Calculated properties

According to hybrid DFT (HSE06), AsMoO6Sr in P312 has a lowest zone-centre optic mode frequency (negative when imaginary) of 112.1 cm-1.

According to DFT (r2SCAN), RuTaW2 in C2/m has an electron-phonon interaction constant lambda of 0.608 and an electron mean free path at 300 K of 5.507 nm.

At the DFT (r2SCAN) level, Pt5Zn in C2/m shows a heat of formation of -0.22 eV per atom.

At the DFT (PBEsol) level, ε-tantalum nitride in P-62m shows a volume per atom of 11.2 Å3/atom. As measured, it has a volume of 11.34 Å³/atom (diffraction).

According to PET-OMat-S (machine-learned potential), N4Nb2TaZr in P4mm has a volume per atom of 11.2 Å3/atom.

According to BLYP, S3SeSn6Te2 in Cm (remark: doubtful: it relaxed to a cell whose proportions differ from the given one's by over 8%) has a heat of formation of -0.35 eV per atom.

At the r²SCAN-L level, CaRu2GeAs in I4mm (+1% biaxial strain in the (100) plane, other dimensions held) shows a density of states within about 0.2 eV of the Fermi energy of 0.555 states/eV per atom, a strain energy of 2.539 meV per atom and a mean in-plane normal stress in the tension-positive convention of 2.449 GPa.

At the DFT (PBEsol) level, Hg3SSe2 in Imm2 shows a lowest zone-centre optic mode frequency (negative when imaginary) of 21.19 cm-1.

According to optB88-vdW, Cu2PbS2Se2Zn in Fmm2 has a volume per atom of 23.4 Å3/atom.

According to r²SCAN+SOC, Al3C4Nb3Si2 in P-3m1 has a volume per atom of 12.4 Å3/atom.

According to WC, As6Mg4TaV in Cm has a CBM effective mass of 0.77 m0.

At the DFT (r2SCAN) level, N5Ti2W3 in P-6m2 shows an e-ph resistivity at 300 K (I ∥ ab) of 40.72 μΩ-cm, a phonon-limited resistivity along the c axis at 300 K of 73.14 μΩ-cm, an electron-phonon interaction constant lambda of 0.419 and an electron mean free path at 300 K of 5.590 nm.

At the PET-OMat-S (machine-learned potential) level, AlGaSe4Sr in P4/nbm shows an elastic stiffness coefficient c44 of 15.36 GPa, a ν (Hill average) of 0.246, a v_L (polycrystal) of 3.324 km s⁻¹, a polycrystalline transverse sound velocity of 1.930 km s⁻¹ and a Debye temperature from elastic constants of 210.5 K.

According to DFT (r2SCAN), Sc3InBi2O4 in Amm2 has a mass per unit volume of 6.818 g cm⁻³, a nearest-neighbor distance averaged over all atoms of 2.319 angstrom, an a of 5.225 angstrom, a length of lattice vector b of 5.220 angstrom, a unit-cell edge length c of 13.07 angstrom and a Sc–neighbour distance averaged over the 4 closest atoms of 2.057 angstrom.

At the DFT (PBEsol) level, Ba3In2O6 in I4/mmm (remark: without LO-TO splitting) shows a highest Γ-point phonon frequency of 561 cm-1.

At the vdW-DF3-opt2 level, AsGa4PSb2 in Pmm2 (uniaxial strain ε = +0.75% along [010]) shows a lowest zone-centre optic mode frequency (negative when imaginary) of 55.69 cm-1.

According to hybrid DFT (HSE06), Ba4PPt in P2/m has a volume per atom of 48.8 Å3/atom.

According to optB88-vdW, GeHgSb2 in R-3m (at the lattice parameters of InGeSb2) (remark: without LO-TO splitting) has a highest Γ-point phonon frequency of 109 cm-1.

At the MACE-MPA-0 (machine-learned potential) level, Ge3MoSiW in Cm (uniaxial strain ε = -0.5% along [100]) (remark: without LO-TO splitting) shows a highest Γ-point phonon frequency of 308 cm-1.

At the r²SCAN+rVV10 level, CaCl4Sn in C2/m shows an a of 13.47 angstrom, a length of lattice vector b of 4.129 angstrom, a unit-cell edge length c of 7.261 angstrom, a mass per unit volume of 2.913 g cm⁻³, a nearest-neighbor distance averaged over all atoms of 2.758 angstrom and a Sn–neighbour distance averaged over the 6 closest atoms of 2.848 angstrom.

According to SG4, Cd3Mg in I4/mmm (remark: doubtful) has a mean Fermi velocity ⟨v_F⟩ of 11.66 10⁵ m/s.

At the PET-OMat-S (machine-learned potential) level, CdPbSn2Te4 in P2/m shows a volume per atom of 32.5 Å3/atom.

According to DFT (PBEsol), Cu2FeIn4 in I4/mmm (remark: not the ground state) has a density of states within about 0.2 eV of the Fermi energy of 0.645 states/eV per atom, a spin polarisation of the electronic states near the Fermi level of -60.01 %, a G_Hill of 37.26 GPa, an E_VRH of 98.69 GPa, an elastic stiffness coefficient c11 of 156.1 GPa and an elastic stiffness coefficient c12 of 37.62 GPa.

At the hybrid DFT (HSE06) level, Zr2AlIn in I4/mmm shows a calculated band-gap energy of 0.00 eV.

According to DFT (r2SCAN), Fe5Co3 in R32 has a volume per atom of 11.6 Å3/atom.

According to PET-OMAD-S (machine-learned potential), stannite Cu2CdSiTe4 in I-42m (+1% biaxial strain in the (001) plane) has a lowest zone-centre optic mode frequency (negative when imaginary) of 41.50 cm-1.

According to HISS, MgZrIrCu in F-43m has a calculated band-gap energy of 0.00 eV.

According to DFT (PBEsol), BaCaS3Sr in C2/m has a bulk modulus B_0 of 52 GPa.

At the DFT (PBEsol) level, C3V2Zr4 in P31m (at the lattice parameters of Nb4V2C3) shows a density of states within about 0.2 eV of the Fermi energy of 0.712 states/eV per atom.

According to hybrid DFT (HSE06), Pt3Y2Zn in R-3m has a heat of formation of -1.16 eV per atom.

According to WC, PbS3TeZn3 in P3m1 has a calculated band-gap energy of 0.25 eV.

According to DFT (r2SCAN), cubic strontium chloride ((111) in-plane biaxial strain of +2.4%) (remark: without LO-TO splitting) has a highest Γ-point phonon frequency of 181 cm-1.